Computed values

copper aluminum selenide (CuAlSe2) (space group R-3m) by PBE+D3(BJ) (remark: without LO-TO splitting) => highest zone-center phonon 378 cm-1
EuBaHfTiO6 (space group F-43m), -3% (001) biaxial strain by DFT-r2SCAN => magnetic moment 0.70 μB/atom
KAuSeO6 (space group P312), pressure: 4 GPa by PBEsol+D3 => volume 13.6 Å³/atom
2H-SiC, -2% (11-20) biaxial strain by DFT-PBEsol => strain normal to the (11-20) plane 0.790 %
scheelite SrWO4 (space group I41/a), pressure: 2 GPa by DFT-PBE => calculated smallest direct gap 4.442 eV
K2SrCo2F8 (space group R-3m) by PBE+U => largest spin moment on one atom 2.750 μB
iron vanadium nitride (FeVN2) (space group R-3m) by DFT-PBEsol => calculated band gap 0.00 eV
fluorite-type CoSi2 (space group Fm-3m) by DFT-PBEsol => volume 12.6 Å³/atom [experiment: volume 12.87 Å³/atom (diffraction)]
tungsten thallium oxide (W3TlO9) (space group P6mm), -1.2% (10-10) biaxial strain by DFT-PBE => density of states within about 0.4 eV of the Fermi level 0.142 states/eV per atom, mean in-plane stress, positive in tension -5.760 GPa
LiAuWCl6 (space group R3) by rev-vdW-DF2 => formation energy -0.92 eV/atom
praseodymium magnesium tin oxide (Pr2MgSnO6) (space group P4/mmm), pressure: 10 GPa by DFT-PBEsol => change in volume -5.203 %
cubic LaCoO3 (space group Pm-3m), at 7.5 GPa by DFT-r2SCAN (remark: doubtful) => magnetic moment 0.30 μB/atom [experiment: LaCoO3 (phase not stated): saturation moment per atom 0.12 μB (10 K, tensile-strained epitaxial film on LSAT(110), magnetization curve)]
β′-NbRu by DFT (LDA) => density of states within about 0.2 eV of the Fermi level 1.195 states/eV per atom, mean Fermi velocity 4.548 10⁵ m/s
GaAlNAs (space group P3m1), cell parameters taken from GaAlNP by DFT-r2SCAN => density of states within about 0.2 eV of the Fermi level 0.113 states/eV per atom
AlHf2VO8 (space group I-4) by DFT-PBE => lattice constant a 4.907 Å, lattice constant c 10.48 Å, density 7.407 g/cm³, mean distance to the nearest neighbour 1.847 Å, shortest distance from V to its first shell of neighbours 1.750 Å, longest distance from V to its first shell of neighbours 1.750 Å
CoAg3Cu2Sn6 intermetallic (space group P-3m1), uniaxial [11-20] strain of +2% by DFT-PBEsol => lattice constant a 4.133 Å, lattice constant c 15.96 Å, density 8.457 g/cm³, mean distance to the nearest neighbour 2.635 Å, shortest distance from Cu to its first shell of neighbours 2.432 Å, longest distance from Cu to its first shell of neighbours 2.757 Å
SnWO5 (space group Pmc21) by DFT-r2SCAN (remark: without LO-TO splitting) => highest zone-center phonon 1036 cm-1
vanadium niobium carbide (VNbC2) (space group P-6) by PET-OMat-S (machine-learned potential) => volume 11.1 Å³/atom
nickel zinc aluminum carbide (Ni6ZnAlC2) (space group P4/mmm) by revTPSS => calculated band gap 0.00 eV
K2Na4MnO5 (space group Cmcm) by PBE+U => volume 14.9 Å³/atom
γ′-Fe4C, +3% (001) biaxial strain by DFT-r2SCAN (remark: doubtful: it includes the strain energy of another functional's geometry) => energy relative to the unstrained cell -11.59 meV/atom
zirconium iodide (ZrI2), 2D slab by PET-MAD-S 1.6 (machine-learned potential) => formation energy -1.18 eV/atom
K2BiSbTe4 (space group C2/m) by PET-OMat-S (machine-learned potential) => shear modulus (Hill average) 14.62 GPa, Young's modulus (Hill average) 36.64 GPa, Poisson's ratio (Hill average) 0.253, longitudinal speed of sound in a polycrystal 2.942 km/s, transverse speed of sound in a polycrystal 1.691 km/s, elastic Debye temperature 167.3 K
chromium molybdenum carbide (CrMoC) (space group P3m1), cell parameters taken from HfMoC by MS2 (remark: doubtful) => density of states within about 0.2 eV of the Fermi level 0.837 states/eV per atom, mean Fermi velocity 2.208 10⁵ m/s, spin polarisation near the Fermi level 29.90 %, largest spin moment on one atom 2.262 μB
MgAg2SiS4 (space group Pmn21) by DFT-PBE => volume 22.1 Å³/atom
scandium aluminum oxide (ScAlO3) (space group R3c), uniaxial [1-100] strain of -1% by SCAN => hole mass (harmonic mean over directions) 1.139 m_e
C, 2D slab by AM05 => lowest optical phonon at the zone centre (negative if imaginary) 877.5 cm⁻¹
SnGeSi4 (space group Imm2), +1.5% (001) biaxial strain, out-of-plane dimension fixed by GFN1-xTB (tight binding) => energy relative to the unstrained cell 5.469 meV/atom, mean in-plane stress, positive in tension 2.346 GPa
indium gallium aluminum oxide (InGaAl2O6) (space group R3), uniaxial strain ∥ [0001]: +2%, transverse dimensions constant by RPBE => energy relative to the unstrained cell 3.841 meV/atom, uniaxial stress, positive in tension 5.899 GPa
titanium vanadium oxide (TiVO4) (space group Cmmm) by MS2 => density of states within about 0.2 eV of the Fermi level 0.516 states/eV per atom, spin polarisation near the Fermi level 100 %, largest spin moment on one atom 1.011 μB
Mg15Eu6Cd8C (space group Fm-3m) by PBE+U => formation energy -0.09 eV/atom
Ni2PCl (space group P-4m2), +1.6% (110) biaxial strain by PET-OMat-S (machine-learned potential) => energy relative to the unstrained cell 2.623 meV/atom, mean in-plane stress, positive in tension 1.659 GPa